O8SiTi3 [C2/m, No. 12], +0.8% biaxial strain in the (001) plane; GFN1-xTB (tight binding); calculated band gap 1.45 eV
K2WCl6 [Fm-3m]; PET-OMAD-S (machine-learned potential); polycrystalline longitudinal elastic wave velocity vl 2.834 km/s; polycrystalline transverse sound velocity 1.578 km/s; Debye temperature ΘD from the average sound velocity 178.5 K
LiAgFeO2 [C2/c]; r2SCAN meta-GGA; calculated k-mesh bandgap (can be wider than the actual bandgap, values under 0.1 eV given as 0) 0.91 eV
Al3As2Sb [Imm2, No. 44]; DFT (PBE); Hill shear modulus 35.42 GPa; modulus of elasticity (Hill average) 88.86 GPa
Li7Sn2 [Cmmm, No. 65], +0.5% uniaxial strain along [010]; PET-OMAD-S (machine-learned potential); atomic volume 17.3 A^3/atom [experiment: unstrained Li7Sn2 (Cmmm): volume 17.84 Å³/atom (diffraction)]
AlO5YZr [Amm2, No. 38], at 6 GPa; DFT (PBEsol); atomic volume 12.8 A^3/atom
cementite-type CCo3, -2.4% uniaxial strain along [100]; MACE-MPA-0 (machine-learned potential); strain energy Es 4.539 meV atom⁻¹; σ_uniaxial (tensile > 0) -6.958 GPa
GeS, sheet; PBE+D3(BJ); calculated minimum vertical band gap 1.797 eV